DFT results

rhombohedral In2Al5 [R-3m] / PBE+D3(BJ) / density of states within about 0.2 eV of the Fermi level: 0.429 states/eV per atom
Ru2Co4NiPt [P2/m], +3% biaxial strain in the (010) plane / DFT-LDA / magnetic moment: 0.9 μB/atom
orthorhombic RuAg [Cmmm], at p = 3 GPa / MACE-MPA-0 (machine-learned potential) / volume: 16 Å³/atom
tetragonal NbO2 (niobium dioxide) [I4_1/a] / HSE03 / calculated smallest direct gap: 1.183 eV
α-cesium tin iodide [Pm-3m], +0.8% [001] uniaxial strain / r²SCAN+SOC / volume: 49 Å³/atom [measured: unstrained CsSnI3 (Pnma): volume 43.59 Å³/atom (300 K, diffraction)]
orthorhombic P (phosphorus) [Cmce], +2.4% (010) biaxial strain, out-of-plane dimension fixed / PBE+D3(BJ) (remark: without LO-TO splitting) / highest zone-center phonon: 443 cm-1 [measured: unstrained P (orthorhombic A17 black phosphorus, Cmce): highest zone-centre phonon 467 cm⁻¹ (Raman)]
K2FeCoSe4 [C2], +1.2% biaxial strain in the (001) plane / DFT (PBEsol) / density of states within about 0.2 eV of the Fermi level: 0.486 states/eV per atom / spin polarisation near the Fermi level: 89.19 % / largest spin moment on one atom: 2.718 μB
B2 RuGa / DFT (PBEsol) / elastic constant C44: 125.2 GPa / Poisson's ratio (Hill average): 0.304 / longitudinal speed of sound in a polycrystal: 5.871 km/s / transverse speed of sound in a polycrystal: 3.117 km/s / elastic Debye temperature: 436.9 K
NbPtS2Se2 [P3m1] / DFT-LDA (remark: doubtful: it includes the strain energy of another functional's geometry) / formation energy: -0.7 eV/atom
AuBr (gold(I) bromide), two-dimensional structure, both in-plane lattice constants changed by -1% / PBE0@PBE / calculated smallest direct gap: 3.758 eV
orthorhombic GeZnSnO4 [Pmma] / r2SCAN meta-GGA / calculated smallest direct gap: 0.280 eV
tetragonal SnS2 (tin disulfide) [P4_2/nmc] / r²SCAN+D3(BJ) / volume: 26 Å³/atom
rhodochrosite (MnCO3) [R-3c] / DFT-LDA (remark: not the ground state) / largest spin moment on one atom: 4.468 μB [measured: ordered moment 5 μB (calcite, for Mn)]
monoclinic IrPtGeSi [Pm], +1% (010) biaxial strain / DFT (PBEsol) / density of states within about 0.2 eV of the Fermi level: 0.171 states/eV per atom / energy relative to the unstrained cell: 2.945 meV/atom / mean in-plane stress, positive in tension: 2.951 GPa
antifluorite Na2S [Fm-3m], -0.5% biaxial strain in the (001) plane / PBE+D3(BJ) / calculated smallest direct gap: 2.685 eV
orthorhombic AgCuAu2Sn2 [Immm], -2% (010) biaxial strain / DFT (PBE) / lattice constant a: 3.947 Å / lattice constant b: 4.390 Å / lattice constant c: 13.57 Å / density: 11.34 g/cm³ / mean distance to the nearest neighbour: 2.737 Å / shortest distance from Sn to its first shell of neighbours: 2.752 Å